First-principles data

crystal, symmetry, system, expt., method, calculated E_g [eV]
half-Heusler ScPdSb, -, P = 6 GPa, ScPdSb (F-43m) at ambient pressure: band gap 0.23 eV, WC, 0.31
antifluorite dilithium telluride, -, -, -, HSE, 3.44
AlSb, F-43m, "+2.25% uniaxial strain along [111], other dimensions held", "unstrained AlSb (sphalerite, F-43m): band gap 1.6 eV (298 K)", GGA-PBEsol, 1.08
B1 hafnium(III) nitride, -, (110) in-plane biaxial strain of +2.4%, "unstrained HfN (Fm-3m): band gap 0 eV (a metal, no gap)", GGA-PBE, 0.00